DFT results

dyscrasite (Ag3Sb) (No. 25), -1% [001] uniaxial strain by DFT-PBEsol => density of states within about 0.2 eV of the Fermi energy 0.281 states/eV per atom, mean Fermi velocity ⟨vF⟩ 9.489 10⁵ m/s, energy difference ΔE with respect to the unstrained lattice 0.353 meV atom⁻¹, stress along the uniaxial loading direction (positive for tension) -0.556 GPa
FePS3 (No. 12), biaxially strained by -2.4% in the (001) plane by optB88-vdW (remark: not the ground state) => average volume per atom 19.0 Å^3/atom; vs measured: unstrained FePS3 (C2/m): volume 19.57 Å³/atom (diffraction)
LaRu2Zn (P63/mmc) by WC => density of states within about 0.4 eV of the Fermi energy 1.076 states/eV per atom
SiGe (Pmm2), +0.8% biaxial strain in the (001) plane by vdW-DF => average volume per atom 23.6 Å^3/atom
In2Na2GeS6 (No. 9), +0.75% [100] uniaxial strain by HSE06@PBE => calculated minimum vertical band gap 3.230 eV; vs measured: unstrained In2Na2GeS6 (Cc): band gap 3.17 eV (powder, 298 K, UV-vis diffuse reflectance)
hexagonal CoMnGe, biaxially strained by +0.8% in the (0001) plane by SevenNet-l3i5 (machine-learned potential) => average volume per atom 12.4 Å^3/atom
Zn3SeTe2 (P3m1) by HSE06@PBE => calculated energy gap 1.53 eV
ordered Sn0.5Ge0.5Se (No. 8) by DFT-PBEsol => average volume per atom 23.9 Å^3/atom